Simulation summary

According to PBEsol, orthorhombic disilicon dinitride oxide (Cmc2_1, No. 36) has an enthalpy of formation of -1.73 eV per atom. Measurements on it find a formation enthalpy of -925 kJ/mol (sinoite, 298.15 K).
According to PBEsol, the (110) surface of alpha-CsCl (Pm-3m) (11.5 Å film) has a computed Eg (direct) of 4.493 eV. In experiments on bulk CsCl (Pm-3m), the band gap is 8.3 eV.
According to MACE-MPA-0 (machine-learned potential), LaScTa2O8 (Cm) has an enthalpy of formation of -3.33 eV per atom.
According to LDA, Li4Zn4AsP3 (P-43m) has an electron effective mass m* of 0.26 m_e.
According to rev-vdW-DF2, a Zr_Sc center (site 2 of 2) in rhombohedral LaO6RuSc2 (R3, No. 146) (25% Zr) has a total spin moment ms of the cell of 0.998 μ_B and a maximum spin magnetic moment on a single atom of 0.534 μ_B.
At the PBE+D3(BJ) level, a Sn_Sb center (site 2 of 3) in rhombohedral InSb3Se3Te3 (R3m, No. 160) (8.33% Sn) shows a unit-cell edge length a of 4.154 Å, a lattice parameter c of 56.88 Å, a doped-site bond distance d_avg, averaged over the 6 nearest neighbours of 2.967 Å and a relative change in volume per atom of -0.300 %.
According to r2SCAN+rVV10, a sheet of skippenite (Bi2Se2Te) (R-3m) (3 layers) has an ionization energy of 5.67 eV.
At the PW91 level, a Pb_Tl center in tetragonal AuTl2 (I4/mcm, No. 140) (25% Pb) shows a N(E) within ~0.4 eV of EF of 0.433 states/eV per atom.